Computed values

crystal	space group	system	experiment	theory	remark	result
Ca2Mg2Ag5Au3In4	Cm, #8	-	-	mBEEF	doubtful: it includes the strain energy of another functional's geometry	energy of mixing from CaMgAu4In2 and CaMgAg4In2 in the R-3m structure -6.966 meV/atom
CaMn2C2	Fddd, #70	-	-	PBEsol	-	density 5.131 g/cm³; mean distance to the nearest neighbour 2.041 Å; lattice constant a 6.027 Å; lattice constant b 8.349 Å; lattice constant c 8.950 Å; mean distance from Mn to its 4 nearest neighbours 1.940 Å
ScBiSe3 (010)	P21/m, #11	7.9 Å thick	-	WC	doubtful: it includes the strain energy of another functional's geometry	surface energy 0.5 J/m2
ScAlN2	R3m	neutral Sc vacancy (site 1 of 2), 32-atom cell, from the pure elements	-	HSE06	doubtful: it includes the strain energy of another functional's geometry	formation energy 9.5 eV
In2Ga2P3As (11-20)	P3m1, #156	4.0 Å thick	-	r2SCAN	-	electron affinity 3.6 eV
NaCuZrTe3	Pnma	(001) surface, 16.3 Å film	-	PBEsol	-	surface energy 0.3 J/m2
TaAlN2 (11-20)	P3m1, #156	4.7 Å thick	-	TASK	-	theoretical smallest direct gap 0.476 eV
PtNi2	-	(001)-oriented film, around 11 angstroms thick, outermost nickel swapped out for cobalt	-	HSE06	doubtful: the cells may be in different spin or electronic states, so their differences needn't come from the stated change	work function 4.8 eV
CoGe (100)	Pnma, #62	8.0 Å thick	-	PBEsol	-	work function 4.8 eV
LiHAlPO5	P-1	-	a = 5.18, b = 7.15, c = 5.04 Å (triclinic montebrasite, structure determination from earlier work, on the paper's own axes)	HSE06	-	lattice constant a 5.034 Å; lattice constant b 5.196 Å; lattice constant c 7.055 Å
Heusler FeCo2Ge	Fm-3m, #225	substitutional Ag on the Fe site, 1 out of 8	-	r2SCAN	-	density of states within about 0.4 eV of the Fermi level 0.287 states/eV per atom; net spin moment of the cell 41.02 μB; largest spin moment on one atom 3.086 μB
Ti3Al2	R-3m, #166	-	-	r2SCAN	-	density of states within about 0.4 eV of the Fermi level 0.625 states/eV per atom; spin polarisation near the Fermi level -10.33 %; largest spin moment on one atom 0.847 μB
MnFe2Co2	Fmmm, #69	-	-	r2SCAN	-	formation energy 0.0 eV/atom
Nb3VN4	P3m1	(11-20) surface, 7.8 Å film	-	r2SCAN+SOC	-	theoretical band gap 0.0 eV
CuAg3Si2S2Se4	P1	-	-	HSE06	-	formation energy -0.4 eV/atom
AgSbTe	C2/m, #12	-	-	PBEsol	-	density of states within about 0.4 eV of the Fermi level 0.294 states/eV per atom